DFT results

Task: estimate the rSCAN result for Y2TiAlC [P4/mmm] (remark: doubtful: it includes the strain energy of another functional's geometry).
Answer: ΔE_mix vs. Pm-3m Y3AlC and Pm-3m Ti3AlC 109.3 meV/atom

Q: What does r2SCAN+D3(BJ) give for Al2S3 [C2/m, no. 12] (-2% isotropic strain within the (001) plane)?
A: The lowest zone-centre optic mode frequency (negative when imaginary) is 68.23 cm⁻¹.

Q: What does DFT-PBEsol give for PbLi2GeS4 [I-42m, no. 121] (uniaxial [001] strain of -1.2%)?
A: The lowest zone-centre optic mode frequency (negative when imaginary) is 43.35 cm⁻¹, the orientationally averaged electronic relative permittivity ε_r,∞ is 7.917, the orientationally averaged refractive index in the long-wavelength limit is 2.814 and the Δn (n_e − n_o) is 0.061.

Task: estimate the DFT-r2SCAN result for ordered BeS0.5Se0.5 [I-42d, no. 122] (P = 12 GPa).
Answer: static dielectric constant 6.9

Task: estimate the rSCAN result for GaInSe2Te [Cm, no. 8] (remark: doubtful: it includes the strain energy of another functional's geometry).
Answer: E_form -0.54 eV/atom

Q: What does DFT-r2SCAN give for ReTa4 [R-3m, no. 166] (remark: without LO-TO splitting)?
A: The highest-frequency Γ mode without LO–TO splitting is 193 cm⁻¹.

Q: What does DFT-PBEsol give for AgScO [P4/nmm, no. 129]?
A: The average volume per atom is 15.3 Å³/atom.

Task: estimate the DFT-r2SCAN result for Ag5Pt [P-6m2, no. 187].
Answer: average volume per atom 16.8 Å³/atom

Q: What does HLE16 give for ZnLiP [P63mc, no. 186]?
A: The calculated lowest direct band-gap energy E_dir is 2.093 eV.

Q: What does DFT-HSE06 give for CuLaMg2P3 [P63/mmc, no. 194]?
A: The bulk elastic modulus is 69 GPa.

Task: estimate the DFT-r2SCAN result for Rh2CaC2 [Fddd, no. 70].
Answer: D_calc 6.590 g/cm3, avg. NN distance r_NN 2.143 Å, length of lattice vector a 6.381 Å, unit-cell parameter b 9.088 Å, lattice parameter c 9.381 Å and mean distance d_avg of the 4 nearest atoms from the Rh site 2.068 Å

Task: estimate the DFT-HSE06 result for Zn4Cd3Se7 [R3m, no. 160].
Answer: average volume per atom 25.6 Å³/atom

Task: estimate the PET-OMat-S (machine-learned potential) result for MgHgZn2Se4 [P3m1].
Answer: lowest zone-centre optic mode frequency (negative when imaginary) 24.83 cm⁻¹, Tr(κ_L)/3 at 300 K 2.367 W/mK, lattice thermal conductivity perpendicular to the c axis at 300 K 2.950 W/mK, c-axis κ_lat at 300 K 1.201 W/mK and Tr(κ_L)/3 at 300 K with zero isotopic mass variance 2.435 W/mK

Q: What does DFT-HSE06 give for CdZnZrY [I4/mmm, no. 139]?
A: The E_form is -0.24 eV/atom.

Q: What does SCAN+rVV10 give for rhombohedral Al4C3 [R-3m, no. 166] (-1.5% isotropic strain within the (11-20) plane)?
A: The strain energy is 6.231 meV/atom and the half-trace of the in-plane stress tensor (compression negative) is -6.061 GPa.

Q: What does DFT-HSE06 give for Hf2N [P-3m1, no. 164]?
A: The electronic DOS in a window of about ±0.2 eV centered on the Fermi energy is 0.498 states/eV per atom and the average Fermi velocity is 4.246 10⁵ m/s.

Task: estimate the DFT-r2SCAN result for ordered Mg0.5Hg0.5SiP2 [I-4, no. 82] (remark: without LO-TO splitting).
Answer: highest-frequency Γ mode without LO–TO splitting 479 cm⁻¹

Q: What does DFT-PBEsol give for NbTa2Si [Ama2, no. 40] ((010) in-plane biaxial strain of +1%, no out-of-plane cell relaxation) (remark: without LO-TO splitting)?
A: The highest-frequency Γ mode without LO–TO splitting is 259 cm⁻¹.

Q: What does HSE06+D3 give for S [Cmme, no. 67] (P = 1 GPa) (remark: without LO-TO splitting)?
A: The highest-frequency Γ mode without LO–TO splitting is 778 cm⁻¹.
When S (orthorhombic S8, Fddd) at ambient pressure is measured, the highest zone-centre phonon is 470 cm⁻¹ (powder, Raman).

Q: What does rev-vdW-DF2 give for AlInZnS4 [I-4, no. 82] (+3% isotropic strain within the (100) plane)?
A: The calculated electronic band gap is 1.87 eV.

Task: estimate the DFT (LDA) result for Zr4Si2CN [P-3m1, no. 164].
Answer: E_form -1.14 eV/atom

Task: estimate the PBEsol+DMFT result for TiTaWAl [F-43m].
Answer: largest persistent d-electron local moment in the paramagnet 0.085 μB, highest instantaneous on-site magnetic moment of the d electrons 1.591 μB and quasiparticle mass enhancement 1.042

Task: estimate the DFT-r2SCAN result for La2Cl3I3 [P-6].
Answer: Debye temperature derived from elastic moduli 184.6 K

Q: What does MACE-MPA-0 (machine-learned potential) give for PbZn2AuCa [I4mm, no. 107]?
A: The C44 is 15.31 GPa and the ν_VRH is 0.379.

Q: What does HSE06+D3(BJ) give for Ga2SrH6 [R3m, no. 160]?
A: The m_e* is 0.52 mₑ.

Task: estimate the WC result for HgRbCsGeSe4 [I222, no. 23].
Answer: average volume per atom 30.4 Å³/atom

Task: estimate the optB86b-vdW result for VNi2Si2 [I4/mmm].
Answer: electronic DOS in a window of about ±0.2 eV centered on the Fermi energy 0.579 states/eV per atom, spin polarization near E_F -15.06 % and largest on-site spin moment 0.777 μB

Q: What does DFT-PBEsol give for Zn3Cd3S2Se4 [P3m1, no. 156] (uniaxial [1-100] strain of +0.8%)?
A: The average volume per atom is 24.1 Å³/atom.

Task: estimate the PBEsol+U result for VAlO4 [F-43m, no. 216].
Answer: average volume per atom 21.5 Å³/atom

Task: estimate the DFT-r2SCAN result for LaYAg2 [P4/mmm].
Answer: in-plane ρ_0 × λ (⊥ c) 11.74 10⁻¹⁶ Ω m² and ρ_0λ along c 16.59 10⁻¹⁶ Ω m²

Task: estimate the TM result for MoW2Ta [Immm, no. 71].
Answer: E_form -0.12 eV/atom

Task: estimate the DFT-PBEsol result for Cd5Se4Te [R3m].
Answer: average volume per atom 29.3 Å³/atom